First-principles data

gamma-CuBr (space group F-43m) by revPBE+D3 => electronic permittivity 5.89 [expt.: electronic permittivity = 4.08 (square of refractive index)]
Be2SiO4 (space group R-3) by MS2 => isotropic shear modulus 102 GPa, isotropic Young's modulus 260 GPa, isotropic Poisson's ratio 0.272, elastic constant C11 332 GPa, elastic constant C12 140 GPa, elastic constant C13 91.4 GPa [expt.: shear modulus = 98.9 GPa (isotropic average of measured elastic constants), C11 = 341.9 GPa (phenacite, single crystal, 298 K), C12 = 148 GPa, C13 = 136 GPa (phenacite, single crystal, 298 K)]
6H-Ba3ZnSb2O9 by DFT-HSE06 => lattice constant a 5.863 Å, lattice constant c 14.498 Å [expt.: a = 5.854, c = 14.45 Å (diffraction)]
witherite (BaCO3) (space group Pnma) by r²SCAN+D4 => theoretical least direct gap 5.00 eV
manganese tantalum oxide (Mn3Ta2O8) (space group I41/a) by vdW-DF2 => lattice constant a 11.610 Å, lattice constant c 9.977 Å [expt.: a = 11.213, c = 9.772 Å (tetragonal anion-deficient fluorite-related, single crystal, 100 K, single-crystal XRD)]
NaNO2 (space group Imm2) by optB86b-vdW => energy of formation -1.0 eV per atom [expt.: formation enthalpy = -359 kJ/mol (rhombic, 298 K)]
aluminum antimonide (AlSb) (space group F-43m), at the r2SCAN+rVV10 geometry by DD-RSH-CAM with spin-orbit coupling => theoretical band gap 1.6 eV [expt.: band gap = 1.6 eV]
B6P (space group R-3m) by r²SCANh => theoretical band gap 3.2 eV [expt.: band gap = 3.3 eV (boron carbide type, 300 K, indirect, E perpendicular to c, optical absorption)]
L21 Ni2TiIn by revTPSS => volume 14 Å³ per atom
V2CAs (space group P63/mmc) by optB86b-vdW => net moment 0.0 μB per atom
fluorite-type SrCl2 (space group Fm-3m) by r²SCAN+D4 => isotropic shear modulus 15.4 GPa, isotropic Young's modulus 40.8 GPa, isotropic Poisson's ratio 0.325, elastic constant C11 75.9 GPa, elastic constant C12 20.2 GPa, elastic constant C13 20.2 GPa [expt.: shear modulus = 16.1 GPa (fluorite), Poisson's ratio = 0.313 (fluorite, 300 K, Hill average of single-crystal constants, pulse ultrasonic elastic constants), C11 = 70.2 GPa, C12 = 16.4 GPa (195 K, ultrasonic pulse echo)]
luberoite (Pt5Se4) by AM05 => volume 18 Å³ per atom [expt.: volume = 18.35 Å³/atom (diffraction)]